{"compound": "AuSr", "space_group": "R-3m, No. 166", "method": "PBEsol+D3(BJ)", "remark": "doubtful: it relaxed to a cell whose proportions differ from the given one's by over 8%", "density of states within about 0.2 eV of the Fermi level [states/eV per atom]": 0.541, "mean Fermi velocity [10⁵ m/s]": 5.448}
{"compound": "AlPd2LaMg", "space_group": "I-4m2, No. 119", "method": "MS2", "density of states within about 0.2 eV of the Fermi level [states/eV per atom]": 0.558}
{"compound": "Sc4AuAg3", "space_group": "P4/mmm", "method": "r2SCAN+SOC", "density of states within about 0.2 eV of the Fermi level [states/eV per atom]": 0.688}
{"compound": "BaCuIn5", "space_group": "P4/mmm", "method": "HSE06", "remark": "doubtful: the k-mesh, or the interpolation on it, may be too coarse", "density of states within about 0.2 eV of the Fermi level [states/eV per atom]": 0.426}
{"compound": "Cu3BiS2Te2", "space_group": "Cmm2", "method": "r2SCAN", "density of states within about 0.2 eV of the Fermi level [states/eV per atom]": 0.357}
{"compound": "TiNbSiGe3", "space_group": "C2, No. 5", "method": "rev-vdW-DF2", "density of states within about 0.2 eV of the Fermi level [states/eV per atom]": 0.332}
{"compound": "Al4MgSr", "space_group": "P6/mmm, No. 191", "system": "-2% strain applied along the [11-20] axis", "method": "r2SCAN", "density of states within about 0.2 eV of the Fermi level [states/eV per atom]": 0.457}
{"compound": "MnSrGe", "space_group": "P4/nmm, No. 129", "system": "+2% strain applied along the [001] axis", "method": "AM05", "density of states within about 0.2 eV of the Fermi level [states/eV per atom]": 0.644, "spin polarisation near the Fermi level [%]": -33.90, "largest spin moment on one atom [μB]": 2.254, "expt.": "unstrained MnSrGe (P4/nmm): ordered moment 3.29 μB (for Mn, at a low temperature, by neutron diffraction)"}
{"compound": "CuCd5", "space_group": "P4/mmm, No. 123", "method": "LDA (VWN)", "density of states within about 0.2 eV of the Fermi level [states/eV per atom]": 0.381}
{"compound": "AgZrHf", "space_group": "I4mm, No. 107", "method": "r2SCAN", "density of states within about 0.2 eV of the Fermi level [states/eV per atom]": 0.434, "mean Fermi velocity [10⁵ m/s]": 4.594, "Drude plasma energy (mean over directions) [eV]": 3.642, "Drude plasma energy (in the basal plane) [eV]": 3.642, "Drude plasma energy (along c) [eV]": 3.643, "resistivity times mean free path, ρλ (mean over directions) [10⁻¹⁶ Ω m²]": 19.82}
{"compound": "MoTi3", "space_group": "Immm, No. 71", "system": "with the lattice vectors of V3Mo", "method": "MS0", "density of states within about 0.2 eV of the Fermi level [states/eV per atom]": 1.187, "mean Fermi velocity [10⁵ m/s]": 3.390}
{"compound": "Ni3IrLu2", "space_group": "R-3m, No. 166", "method": "PBEsol", "density of states within about 0.2 eV of the Fermi level [states/eV per atom]": 0.918, "shear modulus (Hill average) [GPa]": 65.79, "Young's modulus (Hill average) [GPa]": 174.6, "elastic constant C11 [GPa]": 259.1, "elastic constant C12 [GPa]": 129.2, "elastic constant C13 [GPa]": 115.3}
{"compound": "CrV2Nb3", "space_group": "Cmmm, No. 65", "system": "under biaxial strain of +1.2% in the (001) plane", "method": "optB88-vdW", "density of states within about 0.2 eV of the Fermi level [states/eV per atom]": 1.444}
{"compound": "Ag2SrP", "space_group": "I-4m2, No. 119", "method": "SCAN+rVV10", "density of states within about 0.2 eV of the Fermi level [states/eV per atom]": 0.521, "mean Fermi velocity [10⁵ m/s]": 3.800}
{"compound": "ZnHg3La4", "space_group": "P4/mmm, No. 123", "system": "at p = 8 GPa", "method": "PBEsol", "density of states within about 0.2 eV of the Fermi level [states/eV per atom]": 0.902}
{"compound": "GaZr4O2S", "space_group": "P-6m2, No. 187", "method": "AM05", "density of states within about 0.2 eV of the Fermi level [states/eV per atom]": 0.577}
{"compound": "MoN", "space_group": "P6_3/mmc, No. 194", "system": "+0.75% strain applied along the [0001] axis", "method": "HSE06", "density of states within about 0.2 eV of the Fermi level [states/eV per atom]": 0.276, "energy relative to the unstrained cell [meV/atom]": 1.261, "uniaxial stress, positive in tension [GPa]": 5.204}
{"compound": "TaRhCu2", "space_group": "I4/mmm", "method": "PBEsol", "density of states within about 0.2 eV of the Fermi level [states/eV per atom]": 0.607, "mean Fermi velocity [10⁵ m/s]": 3.688, "shear modulus (Hill average) [GPa]": 70.31, "Young's modulus (Hill average) [GPa]": 190.8, "elastic constant C11 [GPa]": 300.1, "elastic constant C12 [GPa]": 226.4}
{"compound": "Y3LaSb2Se2", "space_group": "Pm, No. 6", "method": "r2SCAN", "density of states within about 0.2 eV of the Fermi level [states/eV per atom]": 0.400}
{"compound": "MgBaSb", "space_group": "I4/mmm, No. 139", "method": "PBEsol+D3", "density of states within about 0.2 eV of the Fermi level [states/eV per atom]": 0.214}
{"compound": "Au3Ir", "space_group": "I4/mmm, No. 139", "system": "with the lattice vectors of IrPt3", "method": "LDA", "density of states within about 0.2 eV of the Fermi level [states/eV per atom]": 0.985, "mean Fermi velocity [10⁵ m/s]": 3.095}
{"compound": "La2ZrScGe2", "space_group": "Immm", "method": "PBEsol", "density of states within about 0.2 eV of the Fermi level [states/eV per atom]": 1.361}
{"compound": "AlLa2SrC", "space_group": "P4/mmm, No. 123", "system": "with the lattice vectors of SrLa2AlO", "method": "optB86b-vdW", "density of states within about 0.2 eV of the Fermi level [states/eV per atom]": 0.991}
{"compound": "W3Ge", "space_group": "Pm-3n, No. 223", "system": "with the lattice vectors of Cr3Ge", "method": "r2SCAN", "density of states within about 0.2 eV of the Fermi level [states/eV per atom]": 0.315}
{"compound": "CdMgLi2", "space_group": "Fm-3m, No. 225", "system": "with the lattice vectors of Li2MgIn", "method": "LDA", "density of states within about 0.2 eV of the Fermi level [states/eV per atom]": 0.344, "mean Fermi velocity [10⁵ m/s]": 9.783}
{"compound": "HgHfTe2", "space_group": "R-3m, No. 166", "method": "vdW-DF3-opt1", "density of states within about 0.2 eV of the Fermi level [states/eV per atom]": 0.214, "mean Fermi velocity [10⁵ m/s]": 5.228}
{"compound": "IrGe2", "space_group": "Pnnm, No. 58", "method": "HSE06", "density of states within about 0.2 eV of the Fermi level [states/eV per atom]": 0.283, "shear modulus (Hill average) [GPa]": 81.25, "Young's modulus (Hill average) [GPa]": 208.1, "Poisson's ratio (Hill average)": 0.281, "longitudinal speed of sound in a polycrystal [km/s]": 4.919, "transverse speed of sound in a polycrystal [km/s]": 2.717}
{"compound": "Au5YAs", "space_group": "P4/mmm, No. 123", "method": "AM05", "density of states within about 0.2 eV of the Fermi level [states/eV per atom]": 0.427}
{"compound": "MgAuZn2Se4", "space_group": "I-42m", "system": "+1.2% biaxial strain in the (001) plane", "method": "r2SCAN", "density of states within about 0.2 eV of the Fermi level [states/eV per atom]": 0.642, "energy relative to the unstrained cell [meV/atom]": 1.178, "mean in-plane stress, positive in tension [GPa]": 0.561}
{"compound": "MoNbW8", "space_group": "P-1, No. 2", "system": "under biaxial strain of -4.5% in the (001) plane", "method": "HSE06", "density of states within about 0.2 eV of the Fermi level [states/eV per atom]": 0.346, "energy relative to the unstrained cell [meV/atom]": 118.4, "mean in-plane stress, positive in tension [GPa]": -28.09}
{"compound": "Al3Ag", "space_group": "C2/c, No. 15", "system": "with the lattice vectors of CuAl3", "method": "r2SCAN+SOC", "density of states within about 0.2 eV of the Fermi level [states/eV per atom]": 0.330}
{"compound": "ZnAg2", "space_group": "I4/mmm, No. 139", "method": "HSE12s", "density of states within about 0.2 eV of the Fermi level [states/eV per atom]": 0.241, "mean Fermi velocity [10⁵ m/s]": 13.40}